Computed values

Q: What does GAM give for FeBiO (R-3m, No. 166) (remark: doubtful: it includes the strain energy of another functional's geometry)?
A: The enthalpy of formation is -0.42 eV/atom.

Q: What does GGA-PBEsol give for La2Rh4FeSb3 (P-4m2, No. 115) (in the unit cell of La2Rh4FeAs3)?
A: The incompressibility is 238 GPa.

Task: estimate the SevenNet-0 (machine-learned potential) result for Mg2HfAsO6 (R3).
Answer: volume 11.7 Å3/atom

Task: estimate the HSE result for Nb2CoZn (P4/mmm, No. 123).
Answer: incompressibility 170 GPa

Task: estimate the mTASK result for Fe2PtCo3Ir2 (Pmmm, No. 47).
Answer: density of states within about 0.2 eV of the Fermi energy 0.562 states/eV per atom, DOS spin polarization near E_F -49.30 % and largest on-site spin moment 3.308 μB

Q: What does GGA-PBEsol give for magnesium germanium phosphide (I-42d, No. 122) ((001) plane strained biaxially by +3%)?
A: The directionally averaged hole effective mass (harmonic mean) is 0.256 mₑ, the 50th-percentile optical transition energy is 4.017 eV, the elastic strain energy is 8.070 meV atom⁻¹ and the average in-plane normal stress (+ tensile, − compressive) is 1.930 GPa.

Task: estimate the PET-OMat-S (machine-learned potential) result for Ti2V2Si4As3P (I4mm, No. 107).
Answer: lowest zone-center optical phonon frequency (negative if imaginary) 120.3 1/cm

Q: What does HSE give for AgIn6Sn (P4/mmm, No. 123)?
A: The volume is 25.3 Å3/atom.

Q: What does GGA-PBEsol give for diiron boride (I4/mcm, No. 140) ((001) plane strained biaxially by +1.2%)?
A: The volume is 8.8 Å3/atom.
In experiments on unstrained Fe2B (I4/mcm), the volume is 9.24 Å³/atom (diffraction).

Q: What does GGA-PBEsol give for Ni2CuGa (P4/mmm, No. 123)?
A: The density of states within about 0.2 eV of the Fermi energy is 0.305 states/eV per atom, the arithmetic mean of the Voigt and Reuss shear moduli is 84.30 GPa, the Young's modulus E in the Hill approximation is 220.6 GPa, the single-crystal elastic constant C11 is 277.0 GPa, the single-crystal elastic constant C12 is 130.5 GPa and the single-crystal elastic constant C13 is 167.7 GPa.

Task: estimate the r2SCAN+D3(BJ) result for AsS2 (P-3m1, No. 164).
Answer: incompressibility 42 GPa

Task: estimate the revM06 result for C2H4Sb4 (Cc, No. 9) (pressure: 3 GPa).
Answer: theoretical min. direct gap 2.184 eV